r²SCAN gives Na3BiO4(100) surface (space group I-42m) (7.9 Å film) a calculated bandgap energy of 1.09 eV. Experimentally, bulk Na3BiO4 (monoclinic, P2/c) has a band gap of 2.61 eV (powder).
r²SCAN gives tetragonal HfO2(100) surface (5.3 Å film) an ionization energy of 4.94 eV.
optB88-vdW predicts that SnO (space group Pmn2_1) (remark: doubtful: it relaxed to a cell whose proportions differ from the given one's by over 8%) has a V/N of 19.1 Å³ per atom. In experiments on SnO (P4/nmm), the volume is 18.13 Å³/atom (296 K, diffraction).
revPBE gives fcc Au(111) surface (9.4 Å film) a calculated bandgap energy of 0.00 eV. Measurements on bulk Au (Fm-3m) find a band gap of 0 eV (a metal, no gap).
PBEsol gives LiFeN(11-20) surface (space group P6_3mc) (7.3 Å film) (remark: doubtful) a surface formation energy of 1.82 J m-2.
LDA gives Cu2Al3 (space group I4/mmm) (remark: doubtful: it includes the strain energy of another functional's geometry) a ΔE_f of -0.14 eV per atom.
PBE gives Zn2SSe(10-10) surface (space group P6_3mc) (3.4 Å film) an ionization energy of 5.78 eV.
SevenNet-0 (machine-learned potential) predicts that InGaAl2SiO8 (space group Cm) has a transverse wave speed c_T in a polycrystalline solid of 3.850 km s⁻¹ and a θ_D^el of 580.1 K.